Simulation summary

Q: What does PBEsol give for ordered Ba$_{0.5}$Sr$_{0.5}$CuGe$_{2}$ (Amm2) (1/1 superlattice)?
A: The enthalpy of formation is -0.4 eV/atom.

Task: estimate the PBEsol result for Lu2NiIrAl4 (C2/m) (2 + 2 superlattice).
Answer: enthalpy of formation -0.7 eV/atom

Task: estimate the MS0 result for Ir3Ni2 (R-3m) (remark: doubtful: it includes the strain energy of another functional's geometry).
Answer: enthalpy of formation 0.0 eV/atom

Task: estimate the PBEsol result for Bi$_{2}$PdCs$_{2}$ (Cmcm).
Answer: cell volume per atom 40 A^3/atom

Task: estimate the SCAN result for ordered KTa$_{0.5}$Nb$_{0.5}$O$_{3}$ (R3m) (1/1 superlattice).
Answer: cell volume per atom 13 A^3/atom

Task: estimate the optPBE-vdW result for ZnBaSbF (P4/nmm) (remark: doubtful: it includes the strain energy of another functional's geometry).
Answer: enthalpy of formation -1.9 eV/atom

Task: estimate the r2SCAN result for CaMgPb2P4 (P2221) (2 + 2 superlattice).
Answer: cell volume per atom 29 A^3/atom

Task: estimate the r²SCAN+rVV10+SOC result for ZrTl6 (Fm-3m) (remark: doubtful: it includes the strain energy of another functional's geometry).
Answer: enthalpy of formation 0.0 eV/atom

Task: estimate the PBEsol result for SnTi$_{3}$ (Pmmn).
Answer: DOS within ~0.4 eV of E$_{F}$ 1.115 states/eV per atom

Q: What does r2SCAN give for ordered Sn$_{0.5}$Ge$_{0.5}$O$_{2}$ (Cmmm)?
A: The cell volume per atom is 11 A^3/atom.

Task: estimate the PBEsol result for Pt$_{2}$TaMg (P4/mmm).
Answer: computed band gap E$_{g}$ 0.0 eV

Task: estimate the MS2 result for TiS (P-6m2).
Answer: cell volume per atom 15 A^3/atom
Measurements on TiS (R-3m) find a volume of 14.86 Å³/atom (diffraction).

Task: estimate the GW (G0W0@HSE06) result for ScInN2 (Cmmm) (1 + 1 superlattice).
Answer: median energy of optical excitations 6.953 eV

Task: estimate the RPA@r²SCAN result for MoFeIr2 (P4/mmm).
Answer: enthalpy of formation -0.2 eV/atom

Q: What does OFR2 give for Sr2Ag2PBi (P3m1)?
A: The enthalpy of formation is -0.7 eV/atom.

Task: estimate the EAM (force field) result for Cu$_{4}$Pt$_{3}$Pd$_{3}$ (P2/m) (1/1 superlattice).
Answer: cell volume per atom 14 A^3/atom

Task: estimate the PBEsol result for In$_{2}$Ru (P4/mmm).
Answer: enthalpy of formation -0.1 eV/atom

Task: estimate the LDA result for Al$_{3}$RuNi (Cmmm) (1/1 superlattice).
Answer: DOS within ~0.4 eV of E$_{F}$ 0.449 states/eV per atom

Task: estimate the revTPSS result for RbHSO$_{3}$ (P-1) (remark: doubtful: it includes the strain energy of another functional's geometry).
Answer: enthalpy of formation -1.4 eV/atom

Q: What does MACE-MPA-0 (machine-learned potential) give for WC-type tantalum carbide?
A: The cell volume per atom is 12 A^3/atom.
In experiments on TaC (Fm-3m), the volume is 11.04 Å³/atom (diffraction).

Q: What does SevenNet-0 (machine-learned potential) give for Eu2Ir3Pt (R-3m)?
A: The cell volume per atom is 19 A^3/atom.

Task: estimate the r2SCAN result for Zr2Sc2Co3Ga (P4mm) (2 + 2 superlattice) (remark: doubtful: it includes the strain energy of another functional's geometry).
Answer: enthalpy of formation -0.4 eV/atom

Task: estimate the HSE06+D3(BJ) result for a sheet of TaSe2 (remark: doubtful: it includes the strain energy of another functional's geometry).
Answer: enthalpy of formation -0.7 eV/atom

Task: estimate the PBEsol+DMFT result for modified-fluorite ruthenium dioxide.
Answer: largest screened d-shell local moment in the paramagnetic phase 0.537 μ_B, max. instantaneous d moment 1.679 μ_B and quasiparticle mass renormalization 1.685